DFT results

| compound | space group | method | remark | theoretical band gap [eV] | experimental value |
|---|---|---|---|---|---|
| BaLu₂S₄ | Cmcm | HSE06 | - | 2.2 | - |
| InAlP₂ | I4̄2d | evGW0 | - | 2.6 | Al0.5In0.5P (alloy, F-43m): smallest direct gap = 2.69 eV (film, 5 K) |
| CuGaTeS | I212121 | DD-RSH-CAM with spin-orbit coupling | - | 1.5 | - |
| NaCl-type MgSe | - | HSE06 | - | 2.7 | MgSe (zinc blende, F-43m): band gap = 4.05 eV (300 K) |
| KAl₇Si₂F₃₀ | C2/c | HSE06 | - | 9.4 | - |
| Ir₂Te₃ | R3̄c | r2SCAN | - | 0.0 | - |
| Sc₆MoO₁₂ | R3̄ | HSE06 | - | 4.0 | - |
| Rb₄InHf₂SnTaO₁₂ | P3m1 | G0W0 with spin-orbit coupling | - | 5.4 | - |
| Cd2In2Se5 | P21 | r2SCAN+rVV10 | - | 1.3 | - |
| Li6Zn6SbO4(AsO4)5 | P1 | DD-r2SCANH with spin-orbit coupling | - | 6.8 | - |
| Pd11Ag24Po | Cm | r2SCAN | - | 0.0 | - |
| Na2TaNbTe4 | P-6m2 | HSE06 | - | 0.8 | - |
| Ta₂W₃Ni₄ | I4mm | r2SCAN | - | 0.0 | - |
| Zn₈Be₈Ge₁₅RuN₃₂ | P4̄ | evGW0 | - | 2.6 | - |
| Sr₃V₂O₈ | R3̄m | DD-RSH-CAM with spin-orbit coupling | - | 7.2 | band gap = 3.45 eV (powder, 295 K, UV-visible diffuse reflectance) |
| Ca₅Sn₂As₆ | C2/m | HSE06 | - | 1.3 | - |
| PrCuS2 | P21/c | r2SCAN+rVV10 | 4f levels left out | 1.4 | - |
| Cu₃GaAl₁₀O₁₈ | C2/m | DD-r2SCANH with spin-orbit coupling | - | 5.0 | - |
| GaClF₂ | P42₁2 | HSE06+D3 | - | 3.8 | - |
| Ag₁₁AlTcO₄(PO₄)₃ | P1 | HSE06 | - | 1.7 | - |
| siliceous ferrierite (SiO₂) | Immm | HSE06 | - | 7.5 | SiO2 (phase not stated): band gap = 9.0 eV (indirect) |
| TlGaO₃ | Pna2₁ | HSE06 | - | 1.6 | - |
| TlAc₃O₆ | R3̄ | HSE06 | - | 3.2 | - |
| ScAl(BO₃)₂ | P2/c | r2SCAN | - | 5.1 | - |
| LuSc₄RhPd₃Cu | P4/nmm | r2SCAN | - | 0.0 | - |
| LiSr₂Mg₂AlN₄ | P2₁/c | HSE06 | - | 3.0 | - |
| LiSr₂SbTe | P6₃/mmc | HSE06 | - | 1.7 | - |
| Pd₃SbS₅ | P2₁2₁2₁ | r2SCAN | - | 0.0 | - |
| Rb₂Cu₂ZnSeS₂ | Pnma | HSE06 | - | 2.2 | - |
| Ca₁₅Mg(SeO₃)₁₆ | P1 | r2SCANh | - | 5.5 | - |
| SrAu₂SnSe₄ | C222₁ | HSE06 | - | 1.3 | - |
| Sr5Ga6O14 | P21/c | HSE06 | - | 4.8 | - |